* Cl6Fr2Ti in Fm-3m, cubic: DFT (PBEsol) mean electronic relative permittivity 3.304, long-wavelength refractive index (mean over directions) 1.818, birefringence (extraordinary less ordinary index) 0.000
* CaO6PtW in P312, trigonal: DFT-LDA hole mass (harmonic mean over directions) 2.122 m_e, shear modulus (Hill average) 45.39 GPa, Young's modulus (Hill average) 120.7 GPa, elastic constant C11 223.0 GPa, elastic constant C12 125.5 GPa
* As2Cd in I4122, tetragonal, -3% biaxial strain in the (001) plane, other dimensions held: DFT-LDA (remark: doubtful: the gap is so narrow that the bands may be crossed or inverted) calculated band gap 0.1 eV [experiment: unstrained As2Cd (tetragonal, I4122): band gap 1.0 eV]
* LiCd2GaS4 in I-42m, +1.5% biaxial strain in the (001) plane: HSE03 calculated smallest direct gap 2.860 eV, energy relative to the unstrained cell 1.515 meV/atom, mean in-plane stress, positive in tension 0.700 GPa
* AuPd3 in Pmm2, orthorhombic: HSE12s calculated band gap 0.0 eV
* Al2Co3Ti in P4/mmm, tetragonal: PET-OMat-S (machine-learned potential) volume 12 Å³/atom
* MgZn3Se4 in P-43m: DFT-LDA calculated smallest direct gap 1.484 eV
* GaMnRh2 in Fm-3m, cubic, -1.5% uniaxial strain along [001]: MACE-MPA-0 (machine-learned potential) lowest optical phonon at the zone centre (negative if imaginary) 182.4 cm⁻¹
* Au3Zn in Pm-3m, cubic: DFT-LDA density of states within about 0.2 eV of the Fermi level 0.326 states/eV per atom, mean Fermi velocity 10.09 10⁵ m/s, shear modulus (Hill average) 22.72 GPa, Young's modulus (Hill average) 65.36 GPa, elastic constant C11 194.2 GPa, elastic constant C12 167.2 GPa
* ordered In0.25Al0.5Ga0.25As0.5Sb0.5 in Pm, monoclinic: DFT (PBEsol) lowest optical phonon at the zone centre (negative if imaginary) 38.23 cm⁻¹
* MoWO6 in P4/n: AM05 volume 13 Å³/atom
* chalcopyrite ZnSnP2 in I-42d, -3% uniaxial strain along [110]: PET-OMat-S (machine-learned potential) mean lattice thermal conductivity at 300 K 35.66 W/(m K), lattice thermal conductivity across the c axis at 300 K 34.62 W/(m K), lattice thermal conductivity along the c axis at 300 K 37.75 W/(m K), mean lattice thermal conductivity at 300 K with a single isotope of each element 40.80 W/(m K) [experiment: unstrained ZnSnP2 (I-42d): thermal conductivity 4.2 W/(m K) (polycrystal, 300 K, flash thermal diffusivity)]
* LiPPd in F-43m, cubic: hybrid DFT (HSE06) formation energy -0.5 eV/atom
* MgS3Zn2 in I-4m2, tetragonal, +2.25% shear strain between [001] and [110]: r2SCAN0 calculated band gap 4.6 eV
* NiOTe in P4/nmm, tetragonal: OFR2 (remark: doubtful: a missing or small moment may come from starting with too little spin, or none) density of states within about 0.4 eV of the Fermi level 0.765 states/eV per atom
* AcLi2NaP2 in P-3m1, trigonal, -4.5% biaxial strain in the (0001) plane, other dimensions held: DFT (r2SCAN) calculated band gap 1.0 eV
* SrCaAlTaO6 in F-43m: DFT (r2SCAN) (remark: doubtful: the cell and its end members may not have kept one structure) energy of mixing from Sr2AlTaO6 and Ca2AlTaO6 in the Fm-3m structure 3.243 meV/atom
* ZrGe in Cmcm, +3% biaxial strain in the (001) plane, other dimensions held: DFT-LDA lowest optical phonon at the zone centre (negative if imaginary) 86.60 cm⁻¹
* ordered Ti0.25Zr0.75S0.25Se1.75 in P3m1, trigonal: rVV10 formation energy -1.3 eV/atom
* GeTiZr in I4/mmm, tetragonal: vdW-DF2 volume 19 Å³/atom
* 1T-S2Ti, +2.4% shear strain between [1-100] and [11-20]: GFN1-xTB (tight binding) (remark: without LO-TO splitting) highest zone-center phonon 312 cm-1
* ordered InP0.6As0.4 in C2, monoclinic: GFN1-xTB (tight binding) lowest optical phonon at the zone centre (negative if imaginary) 50.68 cm⁻¹
* Au2AlBSe4 in I-4: B3LYP calculated smallest direct gap 1.591 eV
* MnZnGa in P4/nmm: HISS (remark: doubtful; without LO-TO splitting) highest zone-center phonon 238 cm-1